Simulation summary

With PET-OMat-S (machine-learned potential), we obtain for CdZn3S3Te [Imm2] a ΔH_f of -0.64 eV/atom. With PET-OMat-S (machine-learned potential), we obtain for Ti2NbCN2 [I4mm] a ΔH_f of -1.25 eV/atom. Calculations on WIr2Al [P4/mmm] with SCAN+rVV10 (remark: doubtful: it includes the strain energy of another functional's geometry) yield a ΔH_f of -0.76 eV/atom. With r²SCAN-L, we obtain for Zr2Co [I4/mcm] (remark: doubtful: it includes the strain energy of another functional's geometry) a ΔH_f of -0.22 eV/atom. Experiment gives it a formation enthalpy of -79.19 kJ/mol (298 K, direct synthesis calorimetry). With SOGGA, we obtain for Ba2UMnS6 [Fm-3m] a ΔH_f of -1.47 eV/atom. Calculations on TiTa2Ru5Al2 [P4/mmm] with DFT-r2SCAN yield a ΔH_f of -0.71 eV/atom. With MACE-MPA-0 (machine-learned potential), we obtain for IrAsTe [P213] a ΔH_f of -0.43 eV/atom. Calculations on Mg2PdAl [P63/mmc] with mBEEF (remark: doubtful: it includes the strain energy of another functional's geometry) yield a ΔH_f of -0.59 eV/atom. With DFT-PBEsol, we obtain for MgZnSSe [R3m] a ΔH_f of -1.03 eV/atom. With SevenNet-l3i5 (machine-learned potential), we obtain for Fe2PtNi9 [Cmmm] a ΔH_f of -0.09 eV/atom. With r²SCAN+rVV10, we obtain for PtNb2Te6 [C2/m] a ΔH_f of -0.47 eV/atom. Calculations on WSe3O12 [C2] with DFT-r2SCAN yield a ΔH_f of -0.66 eV/atom. Calculations on SnGe3STe3 [Pm] with SG4 yield a ΔH_f of -0.16 eV/atom. With DFT-PBEsol, we obtain for La2Cu5PdAl [Cm] a ΔH_f of -0.25 eV/atom. Calculations on HfZrCSb [P-3m1] with BEEF-vdW (remark: doubtful: it includes the strain energy of another functional's geometry) yield a ΔH_f of -0.78 eV/atom. With PBEsol+D3, we obtain for BaGa2O4 [Fd-3m] (remark: doubtful: it includes the strain energy of another functional's geometry) a ΔH_f of -2.19 eV/atom.